Computed values

Al₂B₂N₃P (Cm) by r²SCAN (remark: doubtful: it includes the strain energy of another functional's geometry) => E_form -0.64 eV/atom
RuNbN₂ (ruthenium niobium nitride) (P3m1), at 9 GPa by GGA-PBE => mean atomic volume 12.1 Å³/atom
TiPtSe₄ (titanium platinum selenide) (P2/m), at 8 GPa by r2SCAN+rVV10 (remark: doubtful) => DOS near EF (about ±0.2 eV) 0.180 states/eV per atom
TaSTe (F4̄3m) by r²SCAN (remark: doubtful: the average over energy may be far from the value at the Fermi level itself, and can even change the other way) => DOS near EF (about ±0.4 eV) 0.641 states/eV per atom
BeCd₂Te₃ (beryllium cadmium telluride) (P3m1) by PET-OMat-S (machine-learned potential) => K0 39 GPa
ordered BaZr₀.₅Ti₀.₅O₃ (P4/mmm), -2% biaxial strain in the (110) plane by rigid-ion Morse (force field) => strain-induced change in total energy 12.19 meV per atom, average in-plane normal stress (+ tensile, − compressive) -7.265 GPa
Ga5AlN4P2 (Cm), -2% biaxial strain in the (001) plane by MS2 => strain-induced change in total energy 9.655 meV per atom, average in-plane normal stress (+ tensile, − compressive) -5.459 GPa
IrPdNi₂Si₄ (iridium palladium nickel silicide) (Pm) by GGA-PBE => mean atomic volume 13.6 Å³/atom
Cs2O (Pnma) by SevenNet-l3i5+D3(BJ) (machine-learned potential) => E_form -1.03 eV/atom; vs measured: Cs2O (R-3m): formation enthalpy = -82.1 kcal/mol (298 K)
LiGaS2 (P-3m1), -3% biaxial strain in the (0001) plane by GGA-PBEsol => total (electronic + ionic) dielectric constant 18.7
ordered PtNiGe₀.₅Si₁.₅ (Pm), -0.8% biaxial strain in the (001) plane by GGA-PBEsol => mean atomic volume 13.6 Å³/atom
CdCl2-type NiCl2 (R-3m), -3% biaxial strain in the (0001) plane, other dimensions held by PBE+D3(BJ) => net spin moment 0.67 μ_B/atom
KAlZr2O6 (Fm-3m) by GGA-PBEsol => mean atomic volume 13.9 Å³/atom
W2MoS5Se, sheet, -0.5% uniaxial strain along a shortest lattice vector by GGA-PBE (remark: doubtful) => electron affinity (EA) 4.01 eV
rubidium telluride (P6₃/mmc) by SCAN => computed direct band gap 2.297 eV
alpha-quartz silica, +2% biaxial strain in the (0001) plane, other dimensions held by GGA-PBEsol (remark: without LO-TO splitting) => top zone-centre optical mode 1148 cm^-1; vs measured: unstrained SiO2 (P3221): highest zone-centre phonon = 1157 cm⁻¹ (1.5 K, infrared reflectivity fit)